Computed values

Q: What does LAK give for IrRuSi2Zr in I-4m2?
A: The computed band-gap energy is 0.0 eV.

Task: estimate the rSCAN result for N2ScZr in C2/m.
Answer: electronic density of states near the Fermi level (within about 0.4 eV) 0.219 states/eV per atom

Q: What does LDA give for NaBC in P63/mmc (+1.5% biaxial strain in the (0001) plane)?
A: The min. optical phonon freq. at Γ (imag. as negative) is 161.0 cm-1.

Task: estimate the PET-MAD-S 1.6 (machine-learned potential) result for Al2Ir3Sc in P4/mmm.
Answer: GH 105.4 GPa, Young's modulus E in the Hill approximation 268.9 GPa, C11 323.0 GPa, C12 121.9 GPa, C13 147.9 GPa and C33 313.8 GPa

Task: estimate the SevenNet-0 (machine-learned potential) result for NbSbTi2 in Ama2 (remark: without LO-TO splitting).
Answer: highest Γ-point phonon frequency 201 cm-1

Q: What does N12-SX give for Hg2SeTe in P-4m2?
A: The mixing enthalpy with respect to F-43m HgTe and F-43m HgSe is 12.66 meV atom⁻¹.

Task: estimate the GGA-PBEsol result for Cu7V in Fm-3m.
Answer: volume 12 Å^3/atom

Task: estimate the GGA-PBEsol result for As2BrClPb4 in P2/m.
Answer: heat of formation -0.4 eV atom⁻¹

Task: estimate the r2SCAN+D3(BJ) result for BiS4Sb3Te2 in Cm (under uniaxial strain of +1% in the [010] direction).
Answer: a 19.23 Å, unit cell dimension b 4.091 Å, c-axis length 7.072 Å, ρ 5.763 g cm⁻³, nearest-neighbor distance averaged over all atoms 2.759 Å and shortest center-to-vertex distance in the Bi coordination polyhedron 2.816 Å

Q: What does SevenNet-l3i5 (machine-learned potential) give for Sn3SbO4F3 in R3 (remark: without LO-TO splitting)?
A: The highest Γ-point phonon frequency is 678 cm-1.

Task: estimate the r²SCAN result for AlCW2 in P63/mmc (-1.5% isotropic strain within the (10-10) plane).
Answer: min. optical phonon freq. at Γ (imag. as negative) 59.39 cm-1

Task: estimate the PET-OMat-S (machine-learned potential) result for CsTlIn2Cl4 in P2/m.
Answer: volume 37 Å^3/atom

Q: What does rev-vdW-DF2 give for PtNiSi2 in Pmc21?
A: The volume is 14 Å^3/atom.

Q: What does DD-RSH-CAM give for As2CaOS3 in Cm?
A: The computed band-gap energy is 2.2 eV.

Task: estimate the HSE result for Rh2W in Cmcm.
Answer: computed band-gap energy 0.0 eV

Q: What does LDA give for In5Mg2Zr in C222 (remark: doubtful: it includes the strain energy of another functional's geometry)?
A: The heat of formation is -0.1 eV atom⁻¹.

Task: estimate the r²SCAN result for hexagonal LiO in P63/mmc (+4.5% shear strain between [0001] and [11-20]) (remark: without LO-TO splitting).
Answer: highest Γ-point phonon frequency 837 cm-1
Experiment gives unstrained LiO (P63/mmc) a highest zone-centre phonon of 790 cm⁻¹ (powder, Raman).

Task: estimate the LDA result for AgCdCuSe4Si in I-4 (remark: doubtful: the gap is so narrow that the bands may be inverted).
Answer: hole effective mass mh* harmonically averaged over directions 0.113 m₀

Q: What does HSE give for Ga2S3SeZn in Cm?
A: The computed smallest direct gap is 2.699 eV.

Q: What does HSE give for Heusler Co2MnSn (+1.12% [110]/[001] shear strain)?
A: The computed band-gap energy is 0.0 eV.

Q: What does evGW@r2SCAN give for Na2PtSe2 in Cmc21?
A: The computed band-gap energy is 2.3 eV.

Task: estimate the rVV10 result for GaH6Y in R-3m ((0001) in-plane biaxial strain of +2%, no out-of-plane cell relaxation).
Answer: electronic density of states near the Fermi level (within about 0.2 eV) 0.079 states/eV per atom, strain energy Es 3.363 meV atom⁻¹ and ⟨σ∥⟩ (tension positive) 3.302 GPa

Q: What does PET-MAD-S 1.6 (machine-learned potential) give for F6HgMgRb2 in Fm-3m?
A: The GH is 23.88 GPa, the Young's modulus E in the Hill approximation is 63.95 GPa, the C11 is 104.8 GPa, the C12 is 46.87 GPa, the C44 is 20.98 GPa and the Hill-averaged Poisson ratio is 0.339.

Task: estimate the EAM (force field) result for Co6TaW in P4/mmm.
Answer: GH 53.65 GPa, Young's modulus E in the Hill approximation 148.5 GPa, C11 234.5 GPa, C12 193.4 GPa, C13 207.5 GPa and C33 232.9 GPa